Simulation summary

- Zr5NiZn4 (P4/mmm): DFT (r2SCAN) lattice parameter along the a axis 3.295 angstrom, unit cell dimension c 16.51 angstrom, theoretical density 7.194 g cm⁻³, mean nearest-neighbour (NN) spacing 2.845 angstrom, minimum first-shell distance around Ni 2.791 angstrom, maximum first-shell Ni–neighbour separation r$_{max}$ 2.791 angstrom
- Ti4IrNi3 (R-3m): DFT (r2SCAN) lattice parameter along the a axis 4.261 angstrom, unit cell dimension c 20.97 angstrom, theoretical density 8.456 g cm⁻³, mean nearest-neighbour (NN) spacing 2.558 angstrom
- Ag$_3$Rh$_3$Ir$_6$Al$_4$ (Cm, #8), under 8 GPa pressure: DFT (r2SCAN) lattice parameter along the a axis 10.66 angstrom, b-axis lattice constant 7.926 angstrom, unit cell dimension c 7.147 angstrom, theoretical density 13.97 g cm⁻³, mean nearest-neighbour (NN) spacing 2.545 angstrom, minimum first-shell distance around Al 2.466 angstrom
- Pb2CdV6O18 (R3m): PBE+U lattice parameter along the a axis 10.03 angstrom, unit cell dimension c 11.77 angstrom
- ZrP$_2$O$_6$H$_2$ (P-3m1, #164): HSE06+D3 lattice parameter along the a axis 5.443 angstrom, theoretical density 2.946 g cm⁻³, mean nearest-neighbour (NN) spacing 1.520 angstrom, minimum first-shell distance around P 1.391 angstrom, maximum first-shell P–neighbour separation r$_{max}$ 1.515 angstrom; vs expt.: a = 5.418, c = 5.579 Å (diffraction)
- CsAu (Pm-3m, #221), under 2 GPa pressure: DFT-PBEsol lattice parameter along the a axis 4.032 angstrom, theoretical density 8.359 g cm⁻³, mean nearest-neighbour (NN) spacing 3.491 angstrom, minimum first-shell distance around Cs 3.491 angstrom, maximum first-shell Cs–neighbour separation r$_{max}$ 3.491 angstrom, volumetric strain -9.612 %; vs expt.: CsAu (CsCl type, Pm-3m) at ambient pressure: a = 4.263 Å, density 7.065 g/cm³
- Mg$_2$NiGaO$_6$ (R3, #146), -1% (0001) biaxial strain: DFT (r2SCAN) lattice parameter along the a axis 4.969 angstrom, unit cell dimension c 13.26 angstrom, theoretical density 4.798 g cm⁻³, mean nearest-neighbour (NN) spacing 1.900 angstrom, minimum first-shell distance around O 1.856 angstrom, maximum first-shell O–neighbour separation r$_{max}$ 2.105 angstrom
- V (Im-3m, #229): DFT (r2SCAN) lattice parameter along the a axis 2.983 angstrom, theoretical density 6.372 g cm⁻³, mean nearest-neighbour (NN) spacing 2.584 angstrom, minimum first-shell distance around V 2.584 angstrom, maximum first-shell V–neighbour separation r$_{max}$ 2.584 angstrom; vs expt.: a = 3.039 Å (293 K), density 6.09 g/cm³ (bcc, 293 K)
- PbRu$_2$S$_6$ (P-31m, #162): DFT (r2SCAN) lattice parameter along the a axis 6.542 angstrom, unit cell dimension c 4.572 angstrom, theoretical density 5.896 g cm⁻³, mean nearest-neighbour (NN) spacing 2.417 angstrom, minimum first-shell distance around Ru 2.369 angstrom, maximum first-shell Ru–neighbour separation r$_{max}$ 2.369 angstrom
- ReS4Se2W2 (Cm), 4 GPa: r2SCAN+D3(BJ) lattice parameter along the a axis 12.24 angstrom, b-axis lattice constant 3.172 angstrom, unit cell dimension c 9.486 angstrom, theoretical density 8.858 g cm⁻³, mean nearest-neighbour (NN) spacing 2.412 angstrom, minimum first-shell distance around S 2.372 angstrom
- CrFe$_2$Ni$_9$ (P4/mmm, #123): DFT (r2SCAN) lattice parameter along the a axis 3.526 angstrom, unit cell dimension c 10.56 angstrom, theoretical density 8.752 g cm⁻³, mean nearest-neighbour (NN) spacing 2.473 angstrom
- W$_4$CuAgGa$_2$ (Pm, #6), +1.5% (001) biaxial strain: DFT (r2SCAN) lattice parameter along the a axis 4.442 angstrom, b-axis lattice constant 3.228 angstrom, unit cell dimension c 8.762 angstrom, theoretical density 13.84 g cm⁻³, mean nearest-neighbour (NN) spacing 2.654 angstrom, minimum first-shell distance around Ga 2.604 angstrom
- C$_{14}$H$_{14}$N$_4$O$_6$ (P-1, #2), [010] axis strained uniaxially by +2.4%: HSE06+D3 lattice parameter along the a axis 3.703 angstrom, b-axis lattice constant 7.608 angstrom, unit cell dimension c 12.23 angstrom, theoretical density 1.623 g cm⁻³, mean nearest-neighbour (NN) spacing 1.135 angstrom, minimum first-shell distance around O 1.240 angstrom; vs expt.: C14H14N4O6 (P-1): a = 3.671, b = 7.603, c = 12.478 Å (single crystal, 100 K, single-crystal X-ray diffraction, on the paper's own axes)
- SnTe$_2$ (R-3m, #166), under 2 GPa pressure: r2SCAN+D3(BJ) lattice parameter along the a axis 4.138 angstrom, unit cell dimension c 54.61 angstrom, theoretical density 6.900 g cm⁻³, mean nearest-neighbour (NN) spacing 2.954 angstrom, average Te-site bond length (3 nearest neighbors) 2.956 angstrom
- Zr$_3$Te$_2$ (I4/mmm, #139): r2SCAN+D3(BJ) lattice parameter along the a axis 3.747 angstrom, unit cell dimension c 18.08 angstrom, theoretical density 6.920 g cm⁻³, mean nearest-neighbour (NN) spacing 2.948 angstrom, minimum first-shell distance around Te 2.928 angstrom, maximum first-shell Te–neighbour separation r$_{max}$ 3.027 angstrom
- RhSn$_2$ (Pnma, #62): DFT (r2SCAN) lattice parameter along the a axis 8.166 angstrom, b-axis lattice constant 3.270 angstrom, unit cell dimension c 9.076 angstrom, theoretical density 9.328 g cm⁻³, mean nearest-neighbour (NN) spacing 2.736 angstrom, minimum first-shell distance around Sn 2.720 angstrom; vs expt.: RhSn2 (CoGe2 type): density 9.39 g/cm³ (low-temperature form)
- C$_7$H$_3$ClN$_2$O$_2$ (P-1, #2), under 1.5 GPa pressure: r2SCAN+D3(BJ) lattice parameter along the a axis 6.891 angstrom, b-axis lattice constant 7.105 angstrom, unit cell dimension c 7.558 angstrom, theoretical density 1.828 g cm⁻³, mean nearest-neighbour (NN) spacing 1.222 angstrom, minimum first-shell distance around N 1.156 angstrom; vs expt.: C7H3ClN2O2 (P-1): a = 7.226, b = 7.761, c = 7.797 Å (single crystal, 294 K, single-crystal X-ray diffraction, on the paper's own axes)
- WMoRuNi (Pmm2), +0.8% uniaxial strain along [010]: DFT (r2SCAN) lattice parameter along the a axis 2.747 angstrom, b-axis lattice constant 4.357 angstrom, unit cell dimension c 4.674 angstrom, theoretical density 13.05 g cm⁻³, mean nearest-neighbour (NN) spacing 2.653 angstrom, minimum first-shell distance around W 2.685 angstrom
- Ru4Cu3Al3 (Cm): DFT (r2SCAN) lattice parameter along the a axis 15.29 angstrom, b-axis lattice constant 2.888 angstrom, unit cell dimension c 6.065 angstrom, theoretical density 8.581 g cm⁻³, mean nearest-neighbour (NN) spacing 2.554 angstrom, angle β between the conventional lattice vectors a and c 102.3 deg
- β-V$_2$O$_5$, +1% (001) biaxial strain: r2SCAN+D3(BJ) lattice parameter along the a axis 6.320 angstrom, b-axis lattice constant 3.584 angstrom, unit cell dimension c 6.962 angstrom, theoretical density 3.830 g cm⁻³, mean nearest-neighbour (NN) spacing 1.703 angstrom, minimum first-shell distance around V 1.576 angstrom; vs expt.: V2O5 (beta, monoclinic high-pressure polymorph, P21/m): a = 7.114 Å (powder, crystal structure data from earlier work, on the paper's own axes); unstrained V2O5 (Pmmn): density 3.36 g/cm³ (293 K)
- K2Cd2STeSe (#8), (001) in-plane biaxial strain of +1.5%: hybrid DFT (HSE06) lattice parameter along the a axis 14.94 angstrom, b-axis lattice constant 4.533 angstrom, unit cell dimension c 8.094 angstrom, theoretical density 3.917 g cm⁻³, mean nearest-neighbour (NN) spacing 2.777 angstrom, minimum first-shell distance around Se 2.732 angstrom
- ordered In$_{0.8}$Al$_{0.2}$As (Cm, #8), +0.75% (100) biaxial strain: hybrid DFT (HSE06) lattice parameter along the a axis 14.09 angstrom, b-axis lattice constant 4.285 angstrom, unit cell dimension c 10.49 angstrom, theoretical density 5.208 g cm⁻³, mean nearest-neighbour (NN) spacing 2.574 angstrom, minimum first-shell distance around In 2.631 angstrom
- NiAg4Al5 (P3m1): DFT (r2SCAN) lattice parameter along the a axis 2.880 angstrom, unit cell dimension c 21.75 angstrom, theoretical density 6.645 g cm⁻³, mean nearest-neighbour (NN) spacing 2.668 angstrom, minimum first-shell distance around Al 2.436 angstrom, maximum first-shell Al–neighbour separation r$_{max}$ 2.880 angstrom
- Hg2Zn4SeTe5 (P3m1): DFT-PBEsol lattice parameter along the a axis 4.342 angstrom, unit cell dimension c 21.41 angstrom, theoretical density 6.553 g cm⁻³, mean nearest-neighbour (NN) spacing 2.630 angstrom